First-principles data

## zinc blende ZnS (F-43m, no. 216), +2% uniaxial strain along [001]
PBEsol+U+D3(BJ)-ATM results
remark: without LO-TO splitting
highest zone-center phonon: 295 cm-1
measured: unstrained ZnS (F-43m): highest zone-centre phonon 277.5 cm⁻¹ (16 K, Raman scattering)

## chalcopyrite BeSiN2 (I-42d)
PBEsol results
remark: without LO-TO splitting
highest zone-center phonon: 880 cm-1

## MoCu3Zn2 (P4/mmm)
PBEsol results
remark: without LO-TO splitting
highest zone-center phonon: 244 cm-1

## FeBiTe (P2₁/c, no. 14)
PBE0 results
remark: doubtful: the cells may differ in a second way, such as a distortion that only some of them made, so their differences needn't come from the stated change; without LO-TO splitting
highest zone-center phonon: 301 cm-1

## TiNbGe (P-62m, no. 189)
PET-OMAD-S (machine-learned potential) results
remark: without LO-TO splitting
highest zone-center phonon: 337 cm-1

## AgHg₂ScSe₄ (I-42m, no. 121), on the lattice of AgHg2AlSe4
r²SCAN results
remark: without LO-TO splitting
highest zone-center phonon: 290 cm-1

## InGa₂AuAs₄ (Pmm2, no. 25)
r²SCAN results
remark: without LO-TO splitting
highest zone-center phonon: 252 cm-1

## Ta₄ZrNbW₂Co₄ (Amm2, no. 38), +1.5% biaxial strain in the (001) plane, other dimensions held
r²SCAN results
remark: without LO-TO splitting
highest zone-center phonon: 310 cm-1

## YZrCu₂ (Fm-3m, no. 225)
SevenNet-l3i5 (machine-learned potential) results
remark: without LO-TO splitting
highest zone-center phonon: 182 cm-1

## Sr₂SH₂ (I4/mmm, no. 139)
N12 results
remark: without LO-TO splitting
highest zone-center phonon: 1003 cm-1

## GdGa3O6 (R3), +2.4% uniaxial strain along [0001], other dimensions held
HSE06 results
remark: without LO-TO splitting
highest zone-center phonon: 676 cm-1

## Cs₂LiAuF₆ (I4/mmm, no. 139), +4.5% shear strain between [110] and [001]
r²SCAN results
remark: without LO-TO splitting
highest zone-center phonon: 596 cm-1

## Tl₂Te₅ (I4/m, no. 87)
PET-OMAD-S (machine-learned potential) results
remark: without LO-TO splitting
highest zone-center phonon: 149 cm-1

## AuGaTe₂ (I-42d, no. 122), +3.6% uniaxial strain along [110], other dimensions held
PBEsol results
remark: without LO-TO splitting
highest zone-center phonon: 187 cm-1

## BaPdSiGe₂ (I4mm, no. 107), +3% biaxial strain in the (100) plane, other dimensions held
HSE06 results
remark: without LO-TO splitting
highest zone-center phonon: 240 cm-1

## potassium dichloroiodate (R-3m, no. 166)
PBEsol results
remark: without LO-TO splitting
highest zone-center phonon: 260 cm-1

## HfTaNbC₂ (Imm2, no. 44), +2% biaxial strain in the (001) plane, other dimensions held
MACE-MPA-0 (machine-learned potential) results
remark: without LO-TO splitting
highest zone-center phonon: 612 cm-1

## PdNiGaAl (P4mm, no. 99)
PBEsol results
remark: without LO-TO splitting
highest zone-center phonon: 321 cm-1

## Re₃S₅Se (P3m1, no. 156)
rVV10 results
remark: without LO-TO splitting
highest zone-center phonon: 355 cm-1

## ScZrTi₂As₂ (I4mm, no. 107)
MACE-MPA-0 (machine-learned potential) results
remark: without LO-TO splitting
highest zone-center phonon: 281 cm-1

## ZnGeSe2 (P3m1)
rev-vdW-DF2 results
remark: without LO-TO splitting
highest zone-center phonon: 217 cm-1

## NiCoO2 (R-3m)
PBEsol results
remark: without LO-TO splitting
highest zone-center phonon: 724 cm-1

## lanthanum chromite (R-3c, no. 167)
r²SCAN results
remark: not the ground state; without LO-TO splitting
highest zone-center phonon: 728 cm-1

## LaYGaSi (F-43m, no. 216)
PBEsol results
remark: without LO-TO splitting
highest zone-center phonon: 218 cm-1